formula	symmetry	case	theory	remark	result	expt.
cubic RuSi2W	Fm-3m	-	DFT (PBEsol)	-	average volume per atom 13 Å3/atom	-
hexagonal KPSn	P63mc	-	DFT (PBEsol)	doubtful	orientationally averaged electronic relative permittivity εr,∞ 9.188; lattice thermal conductivity (κxx + κyy + κzz)/3 at 300 K 3.935 W/m·K; phonon thermal conductivity κph in the plane normal to c at 300 K 4.918 W/m·K; c-axis lattice thermal conductivity at 300 K 1.967 W/m·K; average lattice thermal conductivity of the isotopically pure crystal at 300 K 4.058 W/m·K; polarization-averaged long-wavelength refractive index 3.031	-
2H-S2Sn	-	-	PBEsol on HSE06 bands + spin-orbit coupling	-	isotropic average of the electron mobility at T = 300 K 76.19 cm² V⁻¹ s⁻¹; basal-plane component of the electron mobility tensor at 300 K 81.08 cm² V⁻¹ s⁻¹; electron mobility parallel to c at 300 K 66.42 cm² V⁻¹ s⁻¹; direction-averaged hole drift mobility at 300 K 15.78 cm² V⁻¹ s⁻¹; hole mobility perpendicular to the c axis at 300 K 5.763 cm² V⁻¹ s⁻¹; out-of-plane (c-axis) hole mobility at 300 K 35.83 cm² V⁻¹ s⁻¹	electron mobility 50 cm²/(V s) (single crystal), electron mobility 51.5 cm²/(V s) (295 K, Hall mobility, highest value in a review's table), electron mobility 46 cm²/(V s) (single crystal, 298 K, n-type, vapor transport, annealed 500 C in sulfur)
C54-Si2Ti	-	P = 8 GPa	DFT (PBEsol)	-	first-shell Ti bond distance (max.) 2.699 Å; volumetric strain -4.663 %	-
tetragonal CaGe2Rh2	I4/mmm	-	DFT-LDA	-	enthalpy of formation -0.9 eV atom⁻¹	-
ScGaN2	R-3m	-	DFT (PBEsol)	-	effective mass of electrons 0.49 m0	-
rutile O2Sn	-	P = 6 GPa	GW (G₀W₀@PBE)	-	theoretical minimum direct band gap 2.808 eV	O2Sn (tetragonal, P42/mnm) at ambient pressure: band gap 3.6 eV
tetragonal AlAsB2P2	I-4m2	-	PBE+D3(BJ)	-	hole effective mass (harmonic mean over directions) 0.291 m0	-
γ-H2V	Fm-3m	-	PET-OMAD-S (machine-learned potential)	-	average volume per atom 6 Å3/atom	volume 6.49 Å³/atom (diffraction)
rocksalt NZr	-	-	DFT (PBEsol)	-	average volume per atom 12 Å3/atom	volume 11.99 Å³/atom (diffraction)
δ′-NNb	-	(0001) plane strained biaxially by +2%, remaining dimensions unchanged	DFT (PBEsol)	-	room-temperature resistivity 17 micro-ohm cm	unstrained NNb (fcc, Fm-3m): resistivity 78 μΩ cm
tetragonal MoNbV	I4mm	-	DFT (PBEsol)	-	mass density 8.737 g/cm³; nearest-neighbor distance averaged over all atoms 2.667 Å; lattice parameter a 3.111 Å; lattice parameter c 9.421 Å; average of the 8 shortest interatomic distances from the V site 2.686 Å	-